DFT results

TiRe3N2 (P63/mmc) / DFT-r2SCAN / density 15.53 g/cm³ / energy above competing phases 58 meV/atom / cohesive energy 6.81 eV/atom / states at Fermi level 0.27 per eV per atom
ReAlSi (P4/nmm) / DFT-r2SCAN / density 9.89 g/cm³ / energy above competing phases -126 meV/atom / cohesive energy 5.79 eV/atom
Co2Ir5Ge (Amm2) / DFT-r2SCAN / theoretical band gap 0.00 eV
wolframite-type MgWO4 (P2/c), neutral O vacancy, O-rich / r2SCAN+U / formation energy 5.60 eV
NdCuO3(10-14) surface (R-3c) / DFT-r2SCAN / work function 5.94 eV
Ca4TeS3 (C2/m) / DFT-HSE06 / theoretical least direct gap 2.72 eV / theoretical band gap with spin-orbit coupling 2.33 eV
Hf3Co4Be7Si (Fm-3m) / DFT-r2SCAN / formation energy -0.35 eV per atom
AgAu2Sc3O6 (C2/m) / DFT-r2SCAN / volume 13.8 Å³ per atom
Ra3SnO(11-21) surface (P63/mmc) / DFT-r2SCAN / work function 2.19 eV
YPt6O8 (Pm-3) / DFT-r2SCAN / net magnetic moment 0.00 μB per atom
LaCu4Al(100) surface (Cmmm) / DFT-r2SCAN / surface energy 1.40 J/m²
Mo3Ga3Ge2As (C2) / r2SCAN+rVV10 / bulk modulus 180 GPa
Sn3O4 (P42/mbc) / HSEsol / formation energy -1.47 eV per atom
V2AlC MAX phase (P63/mmc) / DFT-r2SCAN / bulk modulus 186 GPa [experiment: bulk modulus 201 GPa (powder, synchrotron X-ray diffraction in diamond-anvil cell)]
BiAsO4 (P21/c) / DFT-r2SCAN / density 7.14 g/cm³ / energy above competing phases -135 meV/atom / cohesive energy 4.14 eV/atom [experiment: density 7.14 g/cm³ (monoclinic, 298 K)]
B4O3N2 (P31m) / DFT-r2SCAN / formation energy -2.00 eV per atom
TcSi15N32 (R-3) / DFT-HSE06 / theoretical band gap 2.77 eV
GeSiS3 (P21) / r2SCAN+rVV10 / density 2.70 g/cm³ / cohesive energy 4.14 eV/atom
IrPtAlSi3 (R3m) / DFT-r2SCAN / shear modulus 34 GPa / Young's modulus 96 GPa
Na3Bi2O6 (P2) / DFT-r2SCAN / density 6.04 g/cm³ / energy above competing phases 49 meV/atom / cohesive energy 3.62 eV/atom
ThCr2Si2-type SrCo2Si2(001) surface (I4/mmm), without spin polarization / DFT-PBEsol / work function 1.70 eV
LuScO3 (Ibca) / DFT-r2SCAN / net magnetic moment 0.00 μB per atom
Ca2SnGeN4 (I-4) / DFT-PBEsol / net magnetic moment 0.00 μB per atom
MgZr3CN3 (Pm-3m) / DFT-r2SCAN / shear modulus 179 GPa / Young's modulus 428 GPa
Co3Sn4 (C2/m) / DFT-r2SCAN / density 8.61 g/cm³ / energy above competing phases 73 meV/atom / cohesive energy 3.78 eV/atom / states at Fermi level 0.48 per eV per atom
SrPd3S4 (Pm-3n), neutral missing S atom (v_S), S-rich / DFT-r2SCAN / formation energy 2.52 eV
MgTiO3 (Ibca), (111) surface / DFT-r2SCAN / ionization potential 6.91 eV
Cd15PbGe8Si8P32 (P1) / r2SCANh / theoretical band gap with spin-orbit coupling 1.08 eV / density 4.37 g/cm³ / energy above competing phases 38 meV/atom
AgMoO2(AsO4) (Pna21) / r2SCAN+rVV10 / shear modulus 26 GPa / Young's modulus 68 GPa
Ta5Zn(310) surface (Cmmm) / DFT-r2SCAN / surface energy 2.60 J/m²
Y3Cu3Sb4 (I-43d) / r2SCAN+rVV10 / net magnetic moment 0.00 μB per atom
BaTiSb2(103) surface (I-42d) / r2SCAN+rVV10 (remark: perhaps lowered by a distortion) / surface energy 0.45 J/m²